Formula & Symmetry & System & experiment & Functional & Computed band gap E$_g$ [eV] \\
\hline
monoclinic TiHfO$_4$ & P2/c & (001) face, 7.7 Å thin film & TiHfO4 (orthorhombic, Pbcn): optical gap = 3.42 eV (film, annealed, indirect allowed transition, XPS Hf:Ti 0.38:0.62, optical absorption) & PBE & 2.38 \\
Si$_3$H & - & two-dimensional structure, H → Cl in the outermost H layer & - & HSE06 & 1.62 \\
tetragonal ZnLiPS$_4$ & I$\bar{4}$ & (100) face, 14.3 Å thin film & bulk ZnLiPS4 (I-4): band gap = 3.38 eV (powder, optical gap) & HSE06@PBE & 3.73 \\
B1 MgO & - & - & band gap = 7.8 eV (rock-salt, approximate) & vdW-DF-cx & 4.46 \\
tetragonal Ti$_2$SnNbSr$_4$O$_{12}$ & I4/mmm & - & - & LDA & 0.00 \\
NbTa$_4$C$_5$ & - & thin film exposing the (100) face, film thickness ~9 Å, {211}-oriented with respect to the parent cubic axes, W in place of the outermost Ta & - & r2SCAN & 0.00 \\
rhombohedral CSi$_7$ & R3m & - & - & LDA & 0.00 \\
rhombohedral Hf$_2$N$_2$ClBr & R3m & - & - & LDA & 1.96 \\